Simulation summary

When Zn4Ge2SnSiN8 in P1 is calculated with GGA-PBE, the cell volume per atom is 11.9 Å3/atom.
When a (111) film of nickel (~10 Å thick, outermost Ni replaced by Fe) is calculated with GGA-PBEsol, the work function Φ is 5.33 eV.
We ran SevenNet-0 (machine-learned potential) on HfTaRu2O8 in C2/m and found that its Debye temperature derived from elastic moduli is 421.3 K.
We ran GGA-PBE on the MnNbO4(100) surface in I-4m2 (t_film = 7.9 Å) and found that its specific surface energy is 0.42 J/m2.
We ran DFT-LDA on a sheet of 1T-vanadium(IV) telluride in P-3m1 (thickness of 2 layers) (remark: doubtful) and found that its work function Φ is 4.79 eV. In experiments on VTe2 (P-3m1), the work function is 4.7 eV (film, 1 layer, (001) face, 300 K, synchrotron photoemission).
When the CaAu2Cd(110) surface in Fm-3m (t_film = 9.7 Å) is calculated with AM05, the calculated band-gap energy is 0.00 eV.
When Al_Si in 3C-carborundum in F-43m (sublattice concentration 1/27) is calculated with GGA-PBE (remark: doubtful: it includes the strain energy of another functional's geometry), the energy of substitution is 1.68 eV.
When TaW2Si6 in Fmmm is calculated with DFT-LDA, the density of electronic states g(E) within roughly 0.2 eV on either side of the Fermi level is 0.259 states/eV per atom.